Computed values

According to AM05, rhombohedral HfNb3N4 (R-3m) (at 6 GPa) has a calculated VBM–CBM gap of 0.00 eV.
At the PW91 level, monoclinic ordered RuGe0.5Si0.5 (P2_1) (under biaxial strain of -3% in the (001) plane) shows a calculated VBM–CBM gap of 0.00 eV. Experiment gives unstrained RuGe0.5Si0.5 (alloy, P213) a band gap of 0.2 eV (electrical transport).
According to revPBE+D3(BJ), CuAu-ordered GaAlN2 (P-4m2) (-1% uniaxial strain along [001]) has a calculated VBM–CBM gap of 2.97 eV.
According to PBEsol, a sheet of LiScCl4 has a calculated VBM–CBM gap of 3.06 eV.
According to vdW-DF-C09, NaBaZrBiO6 (F-43m) (-0.5% biaxial strain in the (001) plane) has a calculated VBM–CBM gap of 1.31 eV.
At the rSCAN level, a sheet of HfPtS4 (+0.5% biaxial strain in its plane) shows a calculated VBM–CBM gap of 1.17 eV.
According to rev-vdW-DF2, Ru3Ni (Pmmm) (at 5 GPa) has a calculated VBM–CBM gap of 0.00 eV.
According to HSE06@PBE, monoclinic NaLiTaNbO6 (C2) (uniaxial strain ε = -1.5% along [001]) has a calculated VBM–CBM gap of 5.83 eV.
At the HSE06@PBE level, trigonal ordered ZnS0.75Se0.25 (P3m1) shows a calculated VBM–CBM gap of 2.48 eV.
At the SCAN level, rhombohedral GaBSb2 (R3m) (at the lattice parameters of InBSb2) shows a calculated VBM–CBM gap of 0.00 eV.
According to HSE06@PBE, orthorhombic ZnPdO2 (Pmna) (under biaxial strain of +2% in the (010) plane) has a calculated VBM–CBM gap of 2.65 eV.
According to LDA, orthorhombic Pb2AsI (Amm2) (at 2 GPa) has a calculated VBM–CBM gap of 0.00 eV.